Calculated properties

ZrO2 (space group P42/nmc), +0.5% uniaxial strain along [001] by PW91 → electron band mass 0.78 m0
ordered CdS₀.₈Te₀.₂ (space group I4̄m2) by PET-MAD-S 1.6 (machine-learned potential) → enthalpy of formation -0.76 eV atom⁻¹
Cd₅Hg₂SeTe₆ (space group Imm2) by DFT-r2SCAN → volume per atom 34.3 Å3/atom
BaCd₂Sb₂ (space group P3̄m1) by DFT-PBEsol → volume per atom 31.4 Å3/atom
NbW₂S₅Se, 2D sheet by DFT-PBEsol → DOS within ~0.2 eV of EF 0.359 states/eV per atom
K2OsBr6 (space group Fm-3m) by WC → DOS within ~0.2 eV of EF 0.522 states/eV per atom, spin polarization P close to the Fermi level -95.73 %, highest spin moment of any atom 1.184 μ_B
α-cristobalite GeO₂, +1.6% biaxial strain parallel to (110) by MACE-MPA-0 (machine-learned potential) → volume per atom 16.5 Å3/atom [experiment: unstrained GeO2 (P42/mnm): volume = 9.22 Å³/atom (diffraction)]
Ru₂MoGe₂Si₄ (space group Cm) by PET-OMAD-S (machine-learned potential) → GH 74.27 GPa, Hill-averaged Young's modulus 193.1 GPa
ZnSnN₂ (space group R3m), at the lattice parameters of ZnGeN₂ by PET-MAD-S 1.6+D3(BJ) (machine-learned potential) (remark: without LO-TO splitting) → maximum zone-center phonon frequency (no LO-TO splitting) 798 cm⁻¹
Sb₄S₃SeTe₂, 2D sheet, uniaxial strain εxx = +1%, x ∥ shortest lattice vector by PET-OMat-S (machine-learned potential) → energy relative to the unstrained structure 0.517 meV atom⁻¹, σ2D (uniaxial, tensile positive) 0.537 N/m
BaSrFeBiO6 (space group F-43m), +1.2% biaxial strain in the (001) plane by MACE-MPA-0 (machine-learned potential) (remark: not the ground state) → volume per atom 14.5 Å3/atom
Co8Zn2Al3 (space group R3c) by DFT-PBE → net magnetic moment μ 0.77 μ_B/atom